SrRh3Zn2 (space group P6/mmm) / r2SCAN+rVV10 / cell volume per atom: 17.2 A^3/atom
Sn2Sb2Te4S (space group P-3m1) / r2SCAN / cell volume per atom: 31.6 A^3/atom
monoclinic Ga2MgN4Sn (space group Pc) / r2SCANh / cell volume per atom: 12.4 A^3/atom
rhombohedral HfO12Pu6 (space group R-3) / r2SCAN / cell volume per atom: 14.7 A^3/atom
LiMnVO4 (space group Cmcm) / r2SCAN+U / cell volume per atom: 11.3 A^3/atom; vs experimental value: volume = 11.45 Å³/atom (297 K, diffraction)
rhombohedral Cu16La15LuO48 (space group R3) / r2SCAN+U / cell volume per atom: 11.5 A^3/atom
monoclinic HgIn4Te3 (space group P2/c) / r2SCAN+rVV10 / cell volume per atom: 29.2 A^3/atom
Zr16H (space group P3m1), no spin / r2SCAN / cell volume per atom: 22.3 A^3/atom
hexagonal C18Ga17Nb36Si (space group P-6m2) / r2SCAN / cell volume per atom: 14.4 A^3/atom
tetragonal NbPd40Sn8Y7 (space group I4/mmm) / r2SCAN / cell volume per atom: 17.8 A^3/atom
orthorhombic FeMnNb4O12 (space group P2_12_12) / r2SCAN+U / cell volume per atom: 11.7 A^3/atom
orthorhombic As3Ba3NbO (space group Pnma) / HSE06 / cell volume per atom: 32.0 A^3/atom
olivine-type Al2BeO4 / r2SCAN+rVV10 / cell volume per atom: 8.1 A^3/atom; vs experimental value: volume = 8.12 Å³/atom (298 K, diffraction)
orthorhombic AsCdP (space group I2_12_12_1) / r2SCANh / cell volume per atom: 23.7 A^3/atom
cubic MnPd6Zr (space group Fm-3m) / r2SCAN / cell volume per atom: 15.5 A^3/atom
tetragonal OS2Sb2 (space group P4/nmm) / r2SCAN+rVV10 / cell volume per atom: 19.9 A^3/atom; vs experimental value: OS2Sb2 (P-1): volume = 21.36 Å³/atom (diffraction)